Calculated properties

| Crystal | Space group | Case | lab value | Method | Remark | Result |
|---|---|---|---|---|---|---|
| AlPO4 (aluminum orthophosphate) | #4 | - | AlPO4 (phase not stated): formation enthalpy = -1733.8 kJ/mol, or -2.9949 eV/atom (single crystal, 298 K) | PBEsol | - | E_form -2.68 eV per atom |
| Hf2Co | #140 | - | - | HSE06 | - | electronic density of states near the Fermi level (within about 0.2 eV) 0.710 states/eV per atom; isotropic shear modulus μ (Hill approximation) 29.31 GPa; modulus of elasticity (Hill average) 82.19 GPa; elastic modulus C11 191.5 GPa; elastic modulus C12 183.0 GPa; elastic modulus C13 64.42 GPa |
| BeCd2Zn5S8 | R3m | - | - | HSE06 | - | calculated smallest direct gap 2.712 eV |
| In2Ga5P7 | #160 | - | - | r2SCAN | - | cell volume per atom 21.8 Å^3/atom |
| InAl3As2Sb2 | Pm | - | - | r2SCAN | - | cell volume per atom 27.3 Å^3/atom |
| LiO8 | #22 | - | - | optPBE-vdW | - | E_form -0.45 eV per atom |
| Ag2Ga2SSe3 | C2 | - | - | HISS | - | cell volume per atom 23.9 Å^3/atom |
| KOsF6 (potassium hexafluoroosmate(V)) | #166 | - | - | HSE12 | - | total magnetic moment per atom 0.38 Bohr magnetons per atom |
| Ge3C | #166 | - | - | r2SCAN | - | softest optical mode frequency at q = 0 (negative if unstable) 56.23 1/cm |
| CaFeOS | #4 | - | CaFeOS (polar hexagonal layered, CaZnOS type, P63mc): band gap = 1.43 eV (powder, diffuse reflectance UV-visible spectroscopy) | HSE06 | - | calculated electronic band gap 3.01 eV |
| Li2Al2Se3Te | C2 | - | - | SevenNet-0+D3(BJ) (machine-learned potential) | - | isotropic shear modulus μ (Hill approximation) 14.32 GPa; modulus of elasticity (Hill average) 38.07 GPa; Voigt-Reuss-Hill Poisson ratio ν_VRH 0.329; aggregate compressional wave velocity V_P 3.868 km/s; aggregate shear-wave velocity V_S 1.951 km/s; Debye temperature derived from elastic moduli 226.2 K |
| NbW3Ru2C3 | P3m1 | - | - | r2SCAN | - | cell volume per atom 12.5 Å^3/atom |
| LiSe | P-1 | - | - | HSE06 | - | calculated smallest direct gap 1.943 eV |
| Ag6As2O6SeS | #146 | - | - | r²SCAN+D3(BJ) | - | cell volume per atom 17.0 Å^3/atom |
| Pb2SnSe2Te | #156 | - | - | r2SCAN | without LO-TO splitting | highest Γ-point phonon frequency 150 1/cm |
| TiInSn | Cmcm | - | - | r2SCAN | - | mass per unit volume 7.523 g/cm3; ⟨d_NN⟩ 2.896 Å; lattice parameter a 4.071 Å; b 14.90 Å; c-axis length 4.097 Å; mean Ti-site bond distance (CN = 12) 3.098 Å |
| TaPd6Al | P4/mmm | - | - | PBEsol | - | bulk modulus B_0 212 GPa |
| Cr2Pt3 | I4/mmm | on the lattice of V2Pt3 | - | r2SCAN | doubtful | softest optical mode frequency at q = 0 (negative if unstable) 60.95 1/cm |
| CsLuO2 | P63/mmc | on the lattice of RbLuO2 | - | HSE06 | - | calculated smallest direct gap 4.497 eV |
| Cs2GeF2Cl4 | I4/mmm | at 4 GPa | - | r²SCAN+D3(BJ) | - | calculated smallest direct gap 3.102 eV |
| Hf2Zr2CN3 | P4/mmm | - | - | r2SCAN | - | E_form -1.74 eV per atom |
| RbTlCuAuI4 | C2 | +0.5% uniaxial strain along [100] | - | rev-vdW-DF2 | - | cell volume per atom 38.9 Å^3/atom |
| C2F6O3 | #2 | - | volume = 12.73 Å³/atom (diffraction) | r²SCAN+D3(BJ) | - | cell volume per atom 12.2 Å^3/atom |
| Ba4SnP | #123 | - | - | r2SCAN | doubtful | electrical resistivity at 300 K 93.7 μΩ cm |
| CdO (cadmium monoxide) | #186 | - | - | MACE-MPA-0 (machine-learned potential) | - | softest optical mode frequency at q = 0 (negative if unstable) 37.76 1/cm |
| AgCuGa2O4 | #187 | at 3 GPa | - | PBEsol+U | - | calculated electronic band gap 1.07 eV |
| CdZn5S3Se3 | #156 | - | - | PBEsol | - | Debye temperature derived from elastic moduli 284.0 K |
| ordered Ba0.25Sr0.5Ca0.25Se | #65 | - | - | PBEsol | - | aggregate compressional wave velocity V_P 4.214 km/s; aggregate shear-wave velocity V_S 2.449 km/s; Debye temperature derived from elastic moduli 260.8 K |
| CuBiHfS4 | #74 | - | - | PBEsol | doubtful: the gap is so narrow that the bands may be inverted | conduction-band effective mass 0.30 m₀ |
| AlVO4 (aluminum orthovanadate) | #13 | - | - | r2SCAN | doubtful | directional harmonic mean hole mass ⟨1/m_h*⟩⁻¹ 1.023 m₀ |
| ordered Mg0.75Hg0.25S | #215 | -0.75% uniaxial strain parallel to [001] | - | MS0 | - | strain-induced change in total energy 0.152 meV/atom; axial stress under uniaxial loading (tensile positive) -0.249 GPa |
| BaFe2C2 | #139 | ε_biax = -3% in the (001) plane | - | HSE06 | - | electronic density of states near the Fermi level (within about 0.2 eV) 0.360 states/eV per atom; strain-induced change in total energy 32.41 meV/atom; average in-plane stress (tensile positive) -12.16 GPa |